{"formula": "rhombohedral Si5GeSn4", "sg": "R3m", "case": "under an applied pressure of 2 GPa", "xc": "PBEsol", "lowest Γ-point phonon frequency excluding acoustic modes (imaginary reported as negative) [1/cm]": 36.09}
{"formula": "monoclinic lanthanum niobate", "sg": "P2/c", "xc": "PBEsol", "Debye temperature from elastic wave velocities [K]": 436.1}
{"formula": "trigonal V2Ru", "sg": "P-3m1", "case": "in the unit cell of Ta2Ru", "xc": "HSE06", "N(E) within ~0.2 eV of E_F [states/eV per atom]": 0.406}
{"formula": "monoclinic La2NSeF", "sg": "C2/m", "xc": "r2SCAN+SOC", "E_form [eV atom⁻¹]": -2.71}
{"formula": "monoclinic HgSb2Se2Cl2", "sg": "C2/m", "xc": "PET-OMat-S (machine-learned potential)", "remark": "doubtful: it relaxed to a cell whose proportions differ from the given one's by over 8%", "E_form [eV atom⁻¹]": -0.53}
{"formula": "GeSi5C6", "sg": "R3", "xc": "MS1", "volume [Å^3/atom]": 10.6}
{"formula": "orthorhombic Hg2SeTe", "sg": "Pmn21", "xc": "TASK", "calculated bandgap [eV]": 0.00}
{"formula": "Sr2ScO3Cl", "sg": "P4/nmm", "case": "-3% uniaxial strain along [110]", "xc": "r2SCAN", "cell parameter a [Å]": 4.029, "c lattice constant [Å]": 14.28, "ρ_calc [g cm⁻³]": 4.352, "avg. NN distance r_NN [Å]": 2.290, "minimum first-shell coordination distance d_min of Cl [Å]": 3.010, "maximum distance from Cl to its first-shell neighbors [Å]": 3.612, "experiment": "unstrained Sr2ScO3Cl (P4/nmm): a = 4.081, c = 14.111 Å (single crystal, X-ray diffraction)"}
{"formula": "monoclinic CdHgZn4Se2Te4", "sg": "C2", "xc": "HSE06", "calculated bandgap [eV]": 1.33}
{"formula": "rhombohedral CdCo3O4", "sg": "R3m", "xc": "HSE06", "remark": "not the ground state", "net spin moment [μB per atom]": 1.12}
{"formula": "rhombohedral WSSe", "sg": "R3m", "case": "+0.5% equibiaxial strain in (0001)", "xc": "LDA", "calculated bandgap [eV]": 0.77, "experiment": "WSSe (R3m): optical gap = 1.84 eV (film, 1 layer, photoluminescence band centre)"}
{"formula": "orthorhombic BeZnI4", "sg": "I222", "xc": "r2SCAN+D3(BJ)", "volume [Å^3/atom]": 36.6}
{"formula": "trigonal lithium indium telluride", "sg": "P-3m1", "xc": "MACE-MPA-0 (machine-learned potential)", "volume [Å^3/atom]": 27.3}
{"formula": "orthorhombic cadmium stannate", "xc": "SCAN+rVV10", "remark": "doubtful: it includes the strain energy of another functional's geometry", "E_form [eV atom⁻¹]": -1.60}
{"formula": "rhombohedral Al5N2As2Sb", "sg": "R3m", "case": "in the unit cell of Ga5N2As2Sb", "xc": "r2SCAN", "remark": "doubtful", "N(E) within ~0.2 eV of E_F [states/eV per atom]": 0.061}
{"formula": "tetragonal MgHfN2", "sg": "I-42d", "xc": "HSE06", "calculated smallest direct gap [eV]": 3.759}
{"formula": "monoclinic Ta2Nb4MoW5", "sg": "Cm", "xc": "r2SCAN", "calculated bandgap [eV]": 0.00}
{"formula": "tetragonal Ta2VMo3", "sg": "P4/mmm", "xc": "PET-OMat-S (machine-learned potential)", "E_form [eV atom⁻¹]": -0.13}
{"formula": "hexagonal TaCuSe2", "sg": "P63mc", "xc": "r2SCAN", "volume [Å^3/atom]": 18.7}
{"formula": "tetragonal Li2HgBr4", "sg": "I-42m", "case": "under an applied pressure of 1 GPa", "xc": "r2SCAN+D4", "calculated smallest direct gap [eV]": 2.766}
{"formula": "tetragonal IrIn2", "sg": "I4/mcm", "xc": "SevenNet-0 (machine-learned potential)", "E_form [eV atom⁻¹]": -0.18}
{"formula": "cubic NaBaYWO6", "sg": "F-43m", "xc": "r2SCAN", "cell parameter a [Å]": 8.308, "ρ_calc [g cm⁻³]": 6.128, "avg. NN distance r_NN [Å]": 2.160}
{"formula": "rhombohedral Y2TeH4", "sg": "R-3m", "xc": "LDA", "volume [Å^3/atom]": 13.0}
{"formula": "monoclinic Rb3La3S3Te2Se", "sg": "Cm", "case": "in the unit cell of K3La3S3Te2Se", "xc": "r2SCAN", "remark": "without LO-TO splitting", "highest Γ-point phonon frequency [1/cm]": 224}
{"formula": "Zr2ZnGa", "sg": "P4/mmm", "case": "on the lattice of Zr2ZnAl", "xc": "optPBE-vdW", "N(E) within ~0.2 eV of E_F [states/eV per atom]": 0.786, "mean Fermi velocity ⟨v_F⟩ [10⁵ m/s]": 3.433}
{"formula": "A15 V3As", "sg": "Pm-3n", "xc": "HSEsol", "remark": "without LO-TO splitting", "highest Γ-point phonon frequency [1/cm]": 309}
{"formula": "hexagonal LuAgO2", "sg": "P63/mmc", "xc": "mBEEF", "volume [Å^3/atom]": 15.8}
{"formula": "tetragonal SrTa2Si2C", "sg": "P4/mmm", "xc": "MACE-MPA-0 (machine-learned potential)", "remark": "without LO-TO splitting", "highest Γ-point phonon frequency [1/cm]": 393}
{"formula": "rhombohedral Pb3SnSe3Te", "sg": "R3m", "xc": "HSEsol", "volume [Å^3/atom]": 29.0}
{"formula": "rhombohedral MgHgZn3Se5", "sg": "R3m", "xc": "r2SCAN", "E_form [eV atom⁻¹]": -0.83}
{"formula": "rhombohedral Mg3ZnTi2O8", "sg": "R-3m", "xc": "r2SCAN", "remark": "without LO-TO splitting", "highest Γ-point phonon frequency [1/cm]": 777}
{"formula": "tetragonal Rb2Ca2AsSb", "sg": "P4mm", "xc": "PBEsol", "highest zone-center phonon frequency of the computed cell [1/cm]": 237.0}